Simulation summary

Calculations on monoclinic ordered GaP0.5Sb0.5 (space group C2, no. 5) with PBE yield a mean atomic volume of 25.2 Å³ per atom.
With PBE, we obtain for Mg2AgZn (space group Fm-3m) a mean atomic volume of 18.3 Å³ per atom.
With PBE, we obtain for orthorhombic GaScAlBN4 (space group Aem2, no. 39) a mean atomic volume of 10.2 Å³ per atom.
Calculations on hexagonal TiCuSb (titanium copper antimonide) (space group P63/mmc, no. 194) with PBE yield a mean atomic volume of 17.1 Å³ per atom.
With PBEsol, we obtain for cubic intermetallic PdCd3 (space group Pm-3m, no. 221) a mean atomic volume of 18.1 Å³ per atom.
With PBE+D3(BJ), we obtain for 1T-tin diselenide (space group P-3m1, no. 164) a mean atomic volume of 25.4 Å³ per atom. Experiment gives SnSe2 (P-3m1) a volume of 25.74 Å³/atom (diffraction).
With PBEsol, we obtain for SnPb3Se2Te2 (space group C2/m) a mean atomic volume of 30.2 Å³ per atom.
With PBEsol, we obtain for InGaSb2 (space group P3m1) a mean atomic volume of 31.5 Å³ per atom.
With MACE-MPA-0 (machine-learned potential), we obtain for orthorhombic ordered Ge0.5Si0.5O2 (space group Cmmm, no. 65) a mean atomic volume of 8.9 Å³ per atom.
Calculations on monoclinic GeSi3C3Sn (space group Pm, no. 6) with PET-OMAD-S (machine-learned potential) yield a mean atomic volume of 13.9 Å³ per atom.
Calculations on monoclinic Zr3SnSi4S2O14 (space group Pm, no. 6) with PBE yield a mean atomic volume of 12.9 Å³ per atom.
Calculations on monoclinic platinum ditelluride (PtTe2) (space group C2/m, no. 12) with PBE+D3(BJ) yield a mean atomic volume of 24.1 Å³ per atom. In experiments on PtTe2 (P-3m1), the volume is 24.43 Å³/atom (diffraction).